Computed values

Crystal; Symmetry; Case; Functional; Remark; Volume [Å³/atom]; expt.
ordered Lu2TiMg0.5Zn0.5N; I4/mmm, #139; -; r²SCAN; -; 18.1; -
K2BiOF5; I4mm; -; SevenNet-0 (machine-learned potential); -; 19.7; -
BaMgLi2V2O8; P-3, #147; -; LDA; -; 11.5; -
Rh3PtGa2; P2/m, #10; -; HISS; -; 13.7; -
RbAgGaF6; C2, #5; -; HSE06; -; 18.1; -
CsScCdBr6; P312, #149; -; HSE06; -; 39.7; -
Hf2WPd; P4/mmm; +3% uniaxial strain along [110]; PBEsol; -; 18.0; -
titanium disulphide; P6_3mc, #186; -; r2SCAN+D3(BJ)-ATM; -; 19.6; TiS2 (C2/m): volume 39.12 Å³/atom (diffraction)
Zn5HgO6; C2/m, #12; -; r²SCAN; -; 10.5; -
ordered Hg0.5Cd0.5Se0.75Te0.25; Pm, #6; biaxial ε∥ = -1.5%, (100) plane; r²SCAN; -; 30.2; -
Rb2LaBiTeS3; Pm; -; r²SCAN; -; 32.6; -
RuIr3; Cmmm, #65; -; r²SCAN; -; 14.0; -
Ba2Co2Zn; R-3m, #166; -; r²SCAN; -; 29.1; -
diyttrium trisulfide; Fddd, #70; -; PBEsol; -; 25.1; Y2S3 (P21/m): volume 23.57 Å³/atom (293 K, diffraction)
Ta5Nb; Cmmm; -; rev-vdW-DF2; -; 17.9; -
Mg3Se2Te; Imm2; -; LDA; -; 27.4; -
TiSi4C5; Imm2, #44; -; r²SCAN; -; 10.9; -
Ti4CN3; Cmmm, #65; -; PET-OMAD-S (machine-learned potential); -; 9.4; -
ScCu2Ga; P4/mmm, #123; -; optB88-vdW; -; 15.6; ScCu2Ga (Fm-3m): volume 14.59 Å³/atom (diffraction)
Ba2CN2Br2; C2/m, #12; biaxial ε∥ = -0.5%, (001) plane; r²SCAN; -; 26.8; -
BeZnSi2Sb3P; P1, #1; -; HSE06; -; 23.6; -
Sc2MoB6; P6/mmm; -; r²SCAN; -; 9.4; -
Ce2AuZnSi2; P-6m2, #187; -; HSEsol; doubtful; 21.9; -
Zr2PdNiCu2In2; P-4m2, #115; -; r²SCAN; -; 16.5; -
ordered Cs1.5Rb0.5NiO2; Amm2, #38; -; r²SCAN; -; 25.4; -
Mg4NiRh; Cmmm, #65; -; HSE06; -; 16.9; -
ordered Cd0.5Zn0.5Se0.5Te0.5; I2_12_12_1, #24; at a pressure of 4 GPa; PBEsol; -; 26.1; -
ordered Hg0.25Zn0.75S; Cm, #8; at a pressure of 2 GPa; PBEsol; -; 20.1; -
Ge2NiCl6; P-3, #147; -; rVV10; -; 24.2; -
ordered Ga0.25Al0.75As0.75Sb0.25; P3m1, #156; biaxial ε∥ = +1.2%, (0001) plane; PET-MAD-S 1.6 (machine-learned potential); -; 25.0; -
BaScAgSe3; Cmcm; -; PET-MAD-S 1.6 (machine-learned potential); -; 25.5; -
Ti5Mo3; Pmm2, #25; -; EAM (force field); -; 16.7; -